Ni in #225 by DFT-PBEsol -> elastic-constant Debye temperature T_D 514.9 K; vs lab value: Debye temperature = 450 K (fcc)
La₂PN in #123, on the lattice of Y2PN by DFT-PBE -> elastic-constant Debye temperature T_D 361.7 K
Ga₄AlAs₅ in #119 by MACE-MPA-0+D3(BJ) (machine-learned potential) -> elastic-constant Debye temperature T_D 317.8 K
TaNb3N4 in Pmm2 by DFT-PBE -> elastic-constant Debye temperature T_D 729.0 K
Ge₉C in #8 by PET-MAD-S 1.6 (machine-learned potential) -> elastic-constant Debye temperature T_D 363.9 K
cubic perovskite PbTiO₃, started as Pm-3m by PBE+U -> elastic-constant Debye temperature T_D 494.6 K; vs lab value: PbTiO3 (P4mm): Debye temperature = 337 K (polycrystal, calorimetric, specific heat)
Sr2InMnO5F in Pmmm by DFT-PBEsol (remark: not the ground state) -> elastic-constant Debye temperature T_D 500.6 K
YPt₃B in #166 by DFT-PBEsol -> elastic-constant Debye temperature T_D 234.3 K